Zn4Re2Te3O20 in P-3 by r2SCAN+rVV10 => shear modulus 36 GPa, Young's modulus 92 GPa
neodymium gold antimonide Nd3Au3Sb4 in I-43d by DFT (r2SCAN) => bulk modulus 83 GPa
indium aluminum phosphide InAlP2 in Pmn21 by hybrid DFT (HSE06) => computed band gap 2.06 eV [lab value: In0.5Al0.5P (zincblende random alloy, F-43m): smallest direct gap = 2.6 eV (film, low-temperature optical absorption)]
Nb2TeBr3 in P-1, (001) surface by r2SCAN+D4 => work function 4.12 eV